Computed values

[HSE06] SrAu₂In₂ (space group No. 62): calculated bandgap energy = 0.00 eV
[r2SCAN+rVV10] Ho3CoO6 (space group Cmc21) (remark: 4f levels left out): calculated bandgap energy = 0.99 eV
[HSE06] CdC6O4N10H8 (space group C2/c): calculated bandgap energy = 5.72 eV
[HSE06] Dy2AlS (space group Cmcm) (remark: 4f levels left out): calculated bandgap energy = 0.00 eV
[HSE06] dolomite-type SrSn(BO₃)₂: calculated bandgap energy = 5.84 eV
[HSE06] zircon-type ScVO4 (space group I41/amd): calculated bandgap energy = 4.17 eV [experiment: optical gap = 3.49 eV (77 K, lowest band of the luminescence excitation spectrum)]
[G0W0 with spin-orbit coupling] CaPb₂Br₆ (space group No. 166): calculated bandgap energy = 3.87 eV
[r2SCAN] TiWSi (space group P-62m), no spin: calculated bandgap energy = 0.00 eV